monoclinic Zr-Nb-Pd compound Zr3NbPd8 (C2/m) | r2SCAN meta-GGA | lowest optical-branch frequency at the BZ center (negative for an imaginary mode) 17.06 1/cm
monoclinic V-Al compound V2Al3 (C2/m), +2% uniaxial strain along [001] | r2SCAN meta-GGA | lattice parameter a 9.237 Å | unit cell dimension b 3.336 Å | cell parameter along the c axis 6.554 Å | calculated density 4.198 g cm⁻³ | average nearest-neighbour interatomic distance 2.595 Å | minimum first-shell coordination distance d_min of V 2.491 Å
tetragonal ScMn2Si2 (scandium manganese silicide) (I4/mmm) | r2SCAN meta-GGA (remark: doubtful; without LO-TO splitting) | highest optical phonon frequency at Γ 432 1/cm
orthorhombic Pd-Au-In compound PdAuIn (Imma) | rVV10 | density of electronic states g(E) within roughly 0.2 eV on either side of the Fermi level 0.259 states/eV per atom
orthorhombic PtB (platinum boride) (Cmcm), on the lattice of NiB | TM | density of electronic states g(E) within roughly 0.2 eV on either side of the Fermi level 0.171 states/eV per atom | average Fermi velocity 8.820 10⁵ m/s
AlBAs2 (R3m) | HSE06 hybrid DFT | theoretical smallest direct gap 1.413 eV
tetragonal RbCsMgBrCl3 (I4mm), +3% biaxial strain in the (001) plane | DD-r²SCANH | theoretical band gap 7.73 eV
wurtzite BeO (P63mc) | PBEsol+D3(BJ) | cell volume per atom 6.7 Å³/atom [lab value: volume = 6.90 Å³/atom (diffraction)]
BaSr3Br4I4 (I4mm) | TASK | m_e* 0.51 m_e
W3Zn2CdAl6 (Fmmm) | HSE06 hybrid DFT | ΔE_f -0.04 eV atom⁻¹
trigonal Rb2KAlF6 (rubidium potassium aluminum fluoride) (P-3m1) | r2SCAN meta-GGA | ΔE_f -3.38 eV atom⁻¹
monoclinic CaBiTe3 (calcium bismuth telluride) (C2/m) | HSE06 hybrid DFT (remark: doubtful: it relaxed to a cell whose proportions differ from the given one's by over 8%) | theoretical smallest direct gap 1.182 eV
tetragonal Au-In compound AuIn (P4/nmm) | r2SCAN meta-GGA | cell volume per atom 21.9 Å³/atom
hexagonal Y-Mg compound YMg5 (P6/mmm) | r²SCAN+SOC | ΔE_f -0.01 eV atom⁻¹
rhombohedral MgIn2HfO6 (magnesium indium hafnium oxide) (R3) | DFT (PBEsol) | ΔE_f -2.38 eV atom⁻¹
tetragonal Rh-Co-Al compound Rh2CoAl3 (P4/mmm) | DFT (PBEsol) | C13 135.6 GPa | C33 351.0 GPa | C44 127.7 GPa | max. atomic spin moment m_s 0.294 Bohr magnetons | Poisson's ratio (Hill) 0.263 | aggregate compressional wave velocity V_P 6.851 km s⁻¹
hexagonal Ti-Ag compound TiAg3 (P63/mmc) | EAM (force field) | C44 25.82 GPa | Γ-point frequency of the computational cell's topmost phonon branch 218.0 1/cm | ΔH_mix from the P63/mmc end members Ti and Ag 15.06 meV per atom | Poisson's ratio (Hill) 0.366 | aggregate compressional wave velocity V_P 4.147 km s⁻¹ | transverse elastic wave velocity in the polycrystal 1.904 km s⁻¹
HfTi3CN (Amm2) | SOGGA | theoretical band gap 0.00 eV
orthorhombic In2TlAl2Sb5 (indium thallium aluminum antimonide) (Imm2) | DFT-LDA | cell volume per atom 31.8 Å³/atom
hexagonal SnSi3 (tin silicide) (P-6m2), +1% uniaxial strain along [0001] | r2SCAN meta-GGA | cell volume per atom 23.6 Å³/atom
tetragonal Pd-Au-Al compound Pd2AuAl (P4/mmm) | r2SCAN meta-GGA | density of electronic states g(E) within roughly 0.2 eV on either side of the Fermi level 0.301 states/eV per atom | average Fermi velocity 8.669 10⁵ m/s | Drude plasma energy ħω_p averaged over directions 6.691 eV | basal-plane Drude plasma energy ħω_p 6.294 eV | c-axis Drude plasma frequency 7.422 eV | direction-averaged ρλ 10.90 10⁻¹⁶ Ω m²
tetragonal Ta-Fe-Co compound Ta4FeCo (I422) | EAM (force field) | cell volume per atom 15.7 Å³/atom
tetragonal Ta-Nb-Ir compound TaNb5Ir2 (I4/mmm) | DFT (PBEsol) | calculated density 12.81 g cm⁻³ | average nearest-neighbour interatomic distance 2.780 Å | lattice parameter a 4.603 Å | cell parameter along the c axis 12.60 Å | Ir-site bond length averaged over the 8 nearest neighbours 2.773 Å
tetragonal LiBa4CuC2O10 (I-42m) | r2SCAN meta-GGA | static k value 18.3
rhombohedral ZnZr2N (zinc zirconium nitride) (R-3m) | PET-OMat-S (machine-learned potential) | G_H 71.66 GPa | Young's modulus (Voigt–Reuss–Hill average) 178.6 GPa | C11 249.6 GPa | C12 69.99 GPa | C13 66.99 GPa | C33 166.2 GPa
tetragonal W-Ag-Ga compound WAgGa (P4/nmm) | AM05 | density of electronic states g(E) within roughly 0.2 eV on either side of the Fermi level 0.300 states/eV per atom
fluorite-type CoSi2 | DFT (PBEsol) | electron-phonon coupling constant λ 0.380 | average distance an electron travels between collisions at room temperature 10.81 nm
monoclinic Ca2CdI6 (calcium cadmium iodide) (C2/m) | HSE06+D3(BJ) | theoretical band gap 3.35 eV
cubic BaFeO3 (Pm-3m) | sX-LDA | theoretical band gap 0.00 eV
tetragonal AgCuMgSiSe4 (I-4) | SCAN+rVV10 | hole effective mass (harmonic mean over directions) 0.398 m_e
tetragonal Rb2SO2F4 (I4/mmm) | HSE06 hybrid DFT | lowest optical-branch frequency at the BZ center (negative for an imaginary mode) 63.79 1/cm
Pd5In (P-6m2) | HSE06 hybrid DFT | cell volume per atom 16.1 Å³/atom